DFT results

Within PET-MAD-S 1.6 (machine-learned potential), BaNb2O6 (C2/m) (remark: without LO-TO splitting) is found to have a highest Γ-point phonon frequency of 841 cm-1.
Within PBEsol, Na4RaP2 (R-3m) (ε_[1-100] = -3%, uniaxial) (remark: without LO-TO splitting) is found to have a highest Γ-point phonon frequency of 256 cm-1.
Within PBEsol, K2YO6I (Fm-3m) (+1% biaxial strain in the (001) plane) (remark: without LO-TO splitting) is found to have a highest Γ-point phonon frequency of 764 cm-1.
VRu2 (Immm) was studied in WC (remark: without LO-TO splitting), where its highest Γ-point phonon frequency equals 235 cm-1.
Within PET-OMAD-S (machine-learned potential), Zr3Au3Cu2 (P-62m) (remark: without LO-TO splitting) is found to have a highest Γ-point phonon frequency of 234 cm-1.
CaLa3 (P-6m2) was studied in PBEsol (remark: without LO-TO splitting), where its highest Γ-point phonon frequency equals 126 cm-1.
Within r2SCAN, Mg6La4AgAu (Fmm2) (remark: without LO-TO splitting) is found to have a highest Γ-point phonon frequency of 261 cm-1.
Sc3ZnC (Pm-3m) was studied in r2SCAN (remark: without LO-TO splitting), where its highest Γ-point phonon frequency equals 421 cm-1.
Within optB88-vdW, GeBi4Te7 (P-3m1) (+4.5% [1-100]/[0001] shear strain) (remark: without LO-TO splitting) is found to have a highest Γ-point phonon frequency of 141 cm-1.
Within PBEsol, CsCa4P2As (P4/mmm) (remark: without LO-TO splitting) is found to have a highest Γ-point phonon frequency of 281 cm-1.
Within LDA, ThCr2Si2-type LaNi2As2 (remark: without LO-TO splitting) is found to have a highest Γ-point phonon frequency of 258 cm-1.
Within rVV10, HfZrSnS6 (Cm) (biaxially strained by +2% in the (001) plane) (remark: without LO-TO splitting) is found to have a highest Γ-point phonon frequency of 312 cm-1.
Within rigid-ion Morse (force field), BaSr2ZrSn2O9 (P3m1) (remark: without LO-TO splitting) is found to have a highest Γ-point phonon frequency of 884 cm-1.
Within PBEsol, In3P2Sb (P-4m2) (remark: without LO-TO splitting) is found to have a highest Γ-point phonon frequency of 305 cm-1. Measurements on In3P2Sb (alloy, F-43m) find a highest zone-centre phonon of 295 cm⁻¹ (film, room-temperature Raman scattering).
Mn3ZnC (Pm-3m) (biaxially strained by -1.2% in the (110) plane) was studied in HSE06 (remark: without LO-TO splitting), where its highest Γ-point phonon frequency equals 661 cm-1.
Within PBEsol, Hf2GaBi3 (P-4m2) (biaxially strained by -4.5% in the (001) plane) (remark: without LO-TO splitting) is found to have a highest Γ-point phonon frequency of 218 cm-1.
Within r2SCAN, V3GaO6 (R3) (in the unit cell of ScV3O6) (remark: without LO-TO splitting) is found to have a highest Γ-point phonon frequency of 599 cm-1.
PbSe2 (I4/mcm) (biaxially strained by +0.75% in the (001) plane) was studied in PET-MAD-S 1.6 (machine-learned potential) (remark: without LO-TO splitting), where its highest Γ-point phonon frequency equals 247 cm-1.
Within LDA, GaCl2Br (C2/m) (under 6 GPa) (remark: without LO-TO splitting) is found to have a highest Γ-point phonon frequency of 461 cm-1.
Within PBEsol, ZnSnO3 (Amm2) (in the unit cell of ZnGeO3) (remark: without LO-TO splitting) is found to have a highest Γ-point phonon frequency of 829 cm-1.
Within r2SCAN+D3(BJ), Mo3S2SeTe3 (Cm) (at 2 GPa) (remark: without LO-TO splitting) is found to have a highest Γ-point phonon frequency of 411 cm-1.
YPdZnGe2 (I-4m2) was studied in MACE-MPA-0 (machine-learned potential) (remark: without LO-TO splitting), where its highest Γ-point phonon frequency equals 241 cm-1.
Within PBEsol, TaNb5 (C2/m) (remark: without LO-TO splitting) is found to have a highest Γ-point phonon frequency of 199 cm-1.
Within PET-OMAD-S (machine-learned potential), ScGa4AlSb6 (P3m1) (remark: without LO-TO splitting) is found to have a highest Γ-point phonon frequency of 313 cm-1.
Within LDA, W2SiP (P4mm) (remark: without LO-TO splitting) is found to have a highest Γ-point phonon frequency of 384 cm-1.
Within HSE06+D3(BJ), ordered In0.5Ga0.5Te (R3m) (remark: without LO-TO splitting) is found to have a highest Γ-point phonon frequency of 290 cm-1.
HfCrSi2C4 (P3m1) was studied in SevenNet-0 (machine-learned potential) (remark: without LO-TO splitting), where its highest Γ-point phonon frequency equals 811 cm-1.
MgSiO3 (C2/m) was studied in PET-OMAD-S (machine-learned potential) (remark: without LO-TO splitting), where its highest Γ-point phonon frequency equals 1022 cm-1. Experiment gives MgSiO3 (R-3) a highest zone-centre phonon of 802 cm⁻¹ (powder, 293 K, Raman spectroscopy).
NaMgAt3 (P63/mmc) (at 3 GPa) was studied in r2SCAN (remark: without LO-TO splitting), where its highest Γ-point phonon frequency equals 294 cm-1.
Within EAM (force field), MoAg2 (R-3m) (remark: without LO-TO splitting) is found to have a highest Γ-point phonon frequency of 174 cm-1.
Lu2OSeF2 (R-3m) was studied in PBEsol (remark: without LO-TO splitting), where its highest Γ-point phonon frequency equals 530 cm-1.
Within PBEsol, Sc3Bi2 (R-3m) (remark: without LO-TO splitting) is found to have a highest Γ-point phonon frequency of 256 cm-1.